1. Ti2TaGe6 (space group C222): hybrid DFT (HSE06) average volume per atom 15.7 Å3/atom
2. BaCrO4 (space group I41/amd): hybrid DFT (HSE06) average volume per atom 17.7 Å3/atom; vs experimental value: BaCrO4 (Pnma): volume = 15.38 Å³/atom (diffraction)
3. BeCd3Te4 (space group No. 215): PET-MAD-S 1.6 (machine-learned potential) average volume per atom 31.5 Å3/atom
4. SnGe5Se3Te2S (space group No. 8): PET-OMat-S (machine-learned potential) average volume per atom 26.0 Å3/atom
5. Bi2Sb2S3Se3 (space group Pmc21): r²SCAN+D3(BJ) average volume per atom 26.4 Å3/atom
6. CdCu2O3 (space group Pmmn): SevenNet-0 (machine-learned potential) average volume per atom 12.6 Å3/atom
7. BaCaS2 (space group P63/mmc): hybrid DFT (HSE06) average volume per atom 27.4 Å3/atom
8. InAl2NP2 (space group No. 119): r²SCAN+SOC average volume per atom 17.8 Å3/atom
9. CuAg3Ge2S6 (space group No. 1): PET-OMAD-S (machine-learned potential) average volume per atom 20.6 Å3/atom
10. Cd2Zn4S2TeSe3 (space group Cm): PET-MAD-S 1.6 (machine-learned potential) average volume per atom 24.5 Å3/atom
11. K2NaRhF6 (space group No. 225): DFT (r2SCAN) average volume per atom 14.5 Å3/atom; vs experimental value: volume = 14.62 Å³/atom (diffraction)
12. Ti2CrIr (space group No. 123): DFT-PBEsol average volume per atom 13.9 Å3/atom
13. WCo4Al (space group No. 164): DFT (r2SCAN) average volume per atom 12.1 Å3/atom
14. Mg2NbN3 (space group No. 15): TPSS average volume per atom 12.4 Å3/atom
15. PdS2 (space group No. 58): PET-OMat-S (machine-learned potential) average volume per atom 18.0 Å3/atom; vs experimental value: PdS2 (Pbca): volume = 18.99 Å³/atom (diffraction)
16. CdGaSbTe (space group No. 160): PET-OMAD-S (machine-learned potential) average volume per atom 31.2 Å3/atom